Calculated properties

compound & symmetry & case & functional & result & expt. \\
\hline
LuCoB2 & Pnma & - & r2SCAN & average volume per atom 10.8 Å^3/atom & - \\
BaSm2PdO5 & P4/mbm & - & r2SCAN & average volume per atom 14.6 Å^3/atom & volume 14.52 Å³/atom (diffraction) \\
Ti3Os & Fm-3m & - & r2SCAN & average volume per atom 15.7 Å^3/atom & - \\
Ac2BiPo & P4/mmm & wavelength: 633, thickness: 10 & r2SCAN, for the best-conducting or the mean polarisation & lowest plasmon energy for the most conductive or the average polarisation 1.19 eV & - \\
LaZn2Ga2 & I4/mmm & - & r2SCAN & calculated bandgap 0.00 eV & - \\
ZrPt & Cmcm & - & r2SCAN & magnetic moment 0.00 Bohr magnetons per atom & - \\
Sc3NiC4 & Immm & - & r2SCAN, for the best-conducting or the mean polarisation & lowest plasmon energy for the most conductive or the average polarisation 13.05 eV & - \\
CoIrB2 & Pmc2_1 & - & r2SCAN & solar absorption efficiency of a flat surface 43 %; negative of the ratio of the real to the imaginary part of the permittivity at 450 nm 0.04; reflectivity at 450 nm 54 %; reflectance difference between polarizations at 450 nm 22 points & - \\
Rh4SnB2 & I4/mcm & - & r2SCAN & bulk modulus of elasticity 193 GPa; modulus of rigidity (G) 63 GPa; modulus of elasticity 171 GPa & - \\
K2(BF4)F & P2_1/c & - & HSE06 & calculated direct gap E_g^dir 8.28 eV & - \\
Cs2BiCuBr6 & Fm-3m & - & HSE06 & calculated bandgap 1.65 eV & - \\
BaMg2PbSn & P4/nmm & - & r2SCAN & electrical resistivity due to phonon scattering at room temperature along the least resistive direction 17.23 μΩ-cm; electrical resistivity anisotropy ratio (max/min) 34.17; phonon-limited resistivity at 77 K from the Ziman formula (r2SCAN) 5.68 μΩ-cm; phonon-limited temperature coefficient of resistivity α (r2SCAN, 300 K) 0.342 % per K; Drude relaxation time at room temperature (r2SCAN) 10.2 fs; intraband plasma energy at the r2SCAN level 4.35 eV & - \\